First-principles data

haydeeite (Cu$_{3}$MgO$_{6}$H$_{6}$Cl$_{2}$) / PBE+D3 / E$_{f}$ -1.1 eV per atom
In$_{2}$Zn$_{3}$S$_{6}$ in P3m1, #156 / MS2 / E$_{f}$ -0.6 eV per atom
orthorhombic perovskite OsNaO$_{3}$ / r2SCANh / atomic volume 11 Å³ per atom
B2 rhodium aluminide / r2SCANh / cell parameter a 2.968 Å [lab value: a = 2.98 Å (CsCl type)]
lanthanum nickel carbide in Amm2, #38 / optB88-vdW / atomic volume 14 Å³ per atom
Cu$_{2}$CeSi$_{2}$ in I4/mmm, #139 / BEEF-vdW (remark: in its own antiferromagnetic order) / magnetic moment 0.0 Bohr magnetons per atom
Ca4Al6WO16 in I-43m / revPBE / atomic volume 16 Å³ per atom [lab value: volume = 14.85 Å³/atom (diffraction)]
hexagonal niobium diboride / BEEF-vdW, with its ensemble's spread / E$_{f}$ -0.7 eV per atom [lab value: formation enthalpy = -60 kcal/mol (298 K)]
gold in Fm$\bar{3}$m, #225 / optB86b-vdW / atomic volume 18 Å³ per atom [lab value: volume = 16.96 Å³/atom (diffraction)]
Pd$_{3}$Gd in Pm$\bar{3}$m, #221 / HSE06+D3 / E$_{f}$ -1.0 eV per atom [lab value: formation enthalpy = -319 kJ/mol (powder, direct synthesis calorimetry)]
half-Heusler SnPtTi / BEEF-vdW, with its ensemble's spread / E$_{f}$ -0.7 eV per atom
1T-ZrS2 in P-3m1 / r2SCANh / static k value 28 [lab value: static permittivity = 34.5 (in the basal plane, infrared reflectivity)]
VAg$_{2}$I$_{3}$O$_{11}$ in Pbca, #61 / BLYP / atomic volume 17 Å³ per atom
barium chromate(V) in R$\bar{3}$m, #166 / DFT-LDA / E$_{f}$ -2.8 eV per atom
V$_{2}$FeO$_{4}$ in Fd$\bar{3}$m, #227 / rVV10 / magnetic moment 0.0 Bohr magnetons per atom [lab value: saturation moment per atom = 0.151 μB (spinel)]
Fe2TiO4 in Imma / rVV10 / cell parameter a 5.887 Å / cell length b 6.044 Å / cell length c 8.604 Å